Computed values

MgTi2Au3 (space group P4/mmm) by mBEEF -> cell volume per atom 16.8 A^3/atom
In3AlN3P (space group P3m1) by DFT (r2SCAN) -> cell volume per atom 16.4 A^3/atom
NiTa (space group Cmcm) by hybrid DFT (HSE06) -> cell volume per atom 14.2 A^3/atom
CaMg5P4 (space group P-3m1), +1.6% biaxial strain in the (0001) plane by PBEsol+D3 -> cell volume per atom 20.5 A^3/atom
TaLaCa2O6 (space group R-3), -1.6% biaxial strain in the (0001) plane by DFT-PBEsol -> cell volume per atom 14.0 A^3/atom
Ru3FeCo4 (space group Im-3m) by SevenNet-l3i5 (machine-learned potential) -> cell volume per atom 11.9 A^3/atom
Ir4YCa (space group F-43m) by PET-OMat-S (machine-learned potential) -> cell volume per atom 18.1 A^3/atom
ordered Mo0.5W0.5Au5 (space group C2/m) by MACE-MPA-0 (machine-learned potential) -> cell volume per atom 17.7 A^3/atom
LaNi2As2 (space group I4/mmm), +0.75% biaxial strain in the (001) plane by PET-MAD-S 1.6 (machine-learned potential) -> cell volume per atom 17.4 A^3/atom
LaCuOS (space group P4/nmm), at 5 GPa by r2SCAN+SOC -> cell volume per atom 16.1 A^3/atom [lab value: LaCuOS (P4/nmm) at ambient pressure: volume 17.00 Å³/atom (diffraction)]
Al2Co2Si (space group P-3m1) by hybrid DFT (HSE06) -> cell volume per atom 12.5 A^3/atom
Zn3STe2 (space group P3m1) by PET-OMat-S (machine-learned potential) -> cell volume per atom 26.4 A^3/atom